When Nb3TaP4 (C2/m) is calculated with PET-OMat-S (machine-learned potential), the bulk modulus B is 166 GPa. When Pt5La (P6/mmm) (shear strain of +3.6% between the [1-100] and [11-20] directions) is calculated with PET-OMAD-S (machine-learned potential), the strain-induced change in total energy is 4.347 meV/atom and the shear stress component is 2.137 GPa. We ran GGA-PBE on WZrSe5 (I4mm) (under 1.5 GPa pressure) and found that its ΔV/V_0 is -3.944 %. We ran GGA-PBE on NiZn (R-3m) (started as C2/m) and found that its near-Fermi-level density of states (DOS, window half-width ≈ 0.2 eV) is 0.767 states/eV per atom, its mean carrier speed at the Fermi energy is 4.136 10⁵ m/s and its energy per atom referenced to the CsCl-type structure is 98.65 meV/atom. When Cu2Li2NCl (Immm) (+1.5% biaxial strain parallel to (010)) is calculated with PBE0, the calculated energy gap is 3.4 eV. We ran GGA-PBE on ScGaAl2O6 (R3) and found that its average electron effective mass is 0.44 mₑ. We ran GFN1-xTB (tight binding) on GeSi7 (Amm2) and found that its volume is 22 Å^3/atom. We ran GGA-PBEsol on AlYN2 (P3m1) and found that its average electron effective mass is 0.31 mₑ. When TaSbO5 (Amm2) is calculated with GGA-PBE, the volume is 14 Å^3/atom. When CoPd (P3m1) is calculated with GGA-PBE, the near-Fermi-level density of states (DOS, window half-width ≈ 0.2 eV) is 1.203 states/eV per atom, the spin polarisation near the Fermi level is -64.47 % and the maximum site-projected spin moment is 1.993 μB. When CoPd (phase not stated) is measured, the ordered moment is 2 μB (for Co, neutron diffraction). When Nb3Ta (Fm-3m) (+2% biaxial strain parallel to (001)) is calculated with PET-OMAD-S (machine-learned potential), the strain-induced change in total energy is 6.147 meV/atom and the mean in-plane normal stress in the tension-positive convention is 2.935 GPa. We ran GW (G0W0@PBE) on SiO2 (C2221) (+3% uniaxial strain along [001]) and found that its calculated min. direct gap is 8.768 eV. In experiments on unstrained SiO2 (P42/mnm), the optical gap is 8.75 eV (single crystal, 290 K, optical absorption threshold). When Cu2BrI (R3m) is calculated with GGA-PBEsol, the lowest optical-branch frequency at the BZ center (negative for an imaginary mode) is 33.32 cm^-1. We ran PBEsol+D3(BJ) on Al4Se3S (P3m1) (-0.8% biaxial strain in the (0001) plane) and found that its strain-induced change in total energy is 1.103 meV/atom and its mean in-plane normal stress in the tension-positive convention is -0.991 GPa. When trizinc diantimonide (Pn-3m) is calculated with GGA-PBEsol (remark: doubtful), the near-Fermi-level density of states (DOS, window half-width ≈ 0.2 eV) is 0.250 states/eV per atom. When SnMgCSe (R3m) is calculated with rSCAN, the E_f is 0.3 eV per atom. We ran DFT-LDA on CdK2F2Br2 (P4/mmm) (fixed K2CdF2I2 cell) and found that its hole effective mass (harmonic mean over directions) is 1.066 mₑ. We ran GGA-PBE on Zn2HgMg3O6 (P3m1) (remark: doubtful: it includes the strain energy of another functional's geometry) and found that its E_f is -1.8 eV per atom. When ZnBe3O4 (Amm2) (+0.75% axial strain in the [010] direction) is calculated with GGA-PBE, the a is 2.795 Å, the b lattice parameter is 6.845 Å, the c-axis lattice parameter is 7.261 Å, the volumetric mass density is 3.740 g/cm³, the mean nearest-neighbour distance is 1.670 Å and the shortest Zn–X distance (X in the first shell) is 1.899 Å. We ran GGA-PBE on MoWO6 (Fm-3m) ((001) plane strained biaxially by +2.4%, remaining dimensions unchanged) and found that its strain-induced change in total energy is 23.23 meV/atom and its mean in-plane normal stress in the tension-positive convention is 11.87 GPa. When Pb2SnTiO6 (Fm-3m) (-1.5% biaxial strain in the (001) plane) is calculated with GGA-PBEsol, the average electron effective mass is 0.27 mₑ. When GeZr2O6 (C2) is calculated with MACE-MPA-0+D3(BJ) (machine-learned potential), the E_f is -2.8 eV per atom. We ran PBEsol+D3 on a 2D slab of In2SeS (uniaxial ΔL/L_0 = +1% along the in-plane direction orthogonal to a shortest lattice vector) and found that its average electron effective mass is 0.20 mₑ. We ran GLLB-SC on zinc telluride (+1% biaxial strain parallel to (111)) and found that its calculated energy gap is 1.6 eV. As measured, unstrained ZnTe (F-43m) has a band gap of 2.39 eV (2 K). When GaAlBi2 (R3m) is calculated with r2SCAN meta-GGA, the calculated energy gap is 0.0 eV. We ran r2SCAN meta-GGA on Sn2CGe (P-4m2) and found that its lowest optical-branch frequency at the BZ center (negative for an imaginary mode) is 77.39 cm^-1. When NiAs-type aluminium arsenide is calculated with GGA-PBE, the near-Fermi-level density of states (DOS, window half-width ≈ 0.2 eV) is 0.201 states/eV per atom, the mean carrier speed at the Fermi energy is 6.833 10⁵ m/s and the energy difference ΔE with respect to the zincblende phase is 246.3 meV/atom. We ran SevenNet-l3i5+D3(BJ) (machine-learned potential) on MoWS2Se2 (P3m1) and found that its volume is 19 Å^3/atom. When CdI2-type iron diiodide ((0001) plane strained biaxially by -4.5%, remaining dimensions unchanged) is calculated with rev-vdW-DF2, the maximum site-projected spin moment is 3.272 μB, the strain-induced change in total energy is 30.81 meV/atom and the mean in-plane normal stress in the tension-positive convention is -4.033 GPa. As measured, unstrained FeI2 (P-3m1) has an ordered moment of 3.7 μB (for Fe). We ran MACE-MPA-0 (machine-learned potential) on ScZnAuC2 (P-4m2) and found that its E_f is 0.7 eV per atom. When YTaO4 (Cmmm) is calculated with GGA-PBE, the arithmetic mean of the Voigt and Reuss shear moduli is 78.53 GPa, the modulus of elasticity (Hill average) is 204.4 GPa, the Poisson's ratio (Hill) is 0.302, the longitudinal wave velocity of the polycrystalline aggregate is 6.364 km s⁻¹ and the polycrystalline shear wave velocity is 3.391 km s⁻¹. In experiments on YTaO4 (P2/c), the Young's modulus is 182 GPa (film, nanoindentation). We ran r2SCAN meta-GGA on ScIn3N4 (P3m1) and found that its a is 3.544 Å, its c-axis lattice parameter is 11.23 Å, its volumetric mass density is 6.055 g/cm³ and its mean nearest-neighbour distance is 2.137 Å.